When a free-standing 2D crystal of monoclinic Hf2TaTe6 in C2/m, No. 12 (2 layers) is calculated with rev-vdW-DF2, the calculated band gap is 0.00 eV.
When the (010) surface of CaRhBi in Pnma (4.7 Å film) is calculated with r²SCAN, the calculated band gap is 0.00 eV.
When tetragonal Pb4MgS3Se2 in I4mm, No. 107 is calculated with r²SCAN, the calculated band gap is 1.07 eV.
When the orthorhombic CaMgGe (100) surface in Pnma, No. 62 (18.5 Å film) is calculated with optB86b-vdW (remark: doubtful: the gap is so narrow that the bands may be crossed or inverted), the calculated band gap is 0.03 eV.
When rhombohedral Ni3Ag3Sn2 in R-3m, No. 166 is calculated with r²SCAN, the calculated band gap is 0.00 eV.
When the monoclinic RuZnO4 (001) surface in P2/c, No. 13 (7.5 Å film) is calculated with optPBE-vdW (remark: doubtful: the gap is so narrow that the bands may be crossed or inverted), the calculated band gap is 0.04 eV.
When the tetragonal FePd2Ni5 (100) surface in I4/mmm, No. 139 (3.6 Å film) is calculated with HSE06, the calculated band gap is 0.00 eV.
We ran PBEsol on tetragonal SrB2C2 in I4/mcm, No. 140 and found that its calculated band gap is 0.28 eV.
When a (0001)-cut slab of Pt2Cu (about 13 Å thick, with Au for the outermost Pt) is calculated with HSE12s, the calculated band gap is 0.00 eV.
When orthorhombic HfIrGe in Pnma, No. 62 is calculated with HSE06, the calculated band gap is 0.00 eV. In experiments on HfIrGe (Pnma), the band gap is 0 eV (a metal, no gap).
When orthorhombic Hf5TiPdSb in Pmm2, No. 25 is calculated with r²SCAN, the calculated band gap is 0.00 eV.
When the (100) surface of CeRh2Ge2 in I4/mmm (6.2 Å film) is calculated with HISS, the calculated band gap is 0.00 eV.
We ran CAM-B3LYP on triclinic CsHg2TlTeSe3 in P1, No. 1 and found that its calculated band gap is 4.49 eV.
When cubic Rh4NiPt3Ge4 in P-43m, No. 215 is calculated with optB86b-vdW, the calculated band gap is 0.00 eV.
When the (11-20) surface of KTlI2 in R-3m (4.9 Å film) is calculated with HSEsol, the calculated band gap is 4.24 eV.
We ran HSE06 on a (11-20)-cut slab of Ca2LaAg2Ge2 (about 11 Å thick (on the ordered crystal's own axes)) and found that its calculated band gap is 0.00 eV.
We ran HISS+SOC on orthorhombic CsMnO4 and found that its calculated band gap is 4.24 eV.
When the trigonal Ba2H3I (11-20) surface in P-3m1, No. 164 (4.4 Å film) is calculated with PBEsol, the calculated band gap is 2.97 eV.
We ran HISS on CrFe5Ni6 in C2/m and found that its calculated band gap is 0.00 eV.
When a free-standing 2D crystal of monoclinic MgGe2I6 in C2/m, No. 12 (1 layer) is calculated with MS0, the calculated band gap is 2.62 eV.
When monoclinic MoB in P2_1/m, No. 11 is calculated with r²SCAN, the calculated band gap is 0.00 eV. Experimentally, MoB (β, Cmcm) has a band gap of 0 eV (metallic, no gap).
When the monoclinic Sc6Zr2O (100) surface in C2/m, No. 12 (11.6 Å film) is calculated with HSE06, the calculated band gap is 0.00 eV.
When a free-standing 2D crystal of rhombohedral Ge3Te4 in R-3m, No. 166 (1 layer) is calculated with r²SCAN, the calculated band gap is 0.00 eV.
We ran WC on triclinic Rb2AlGaSe3S in P1, No. 1 and found that its calculated band gap is 2.50 eV.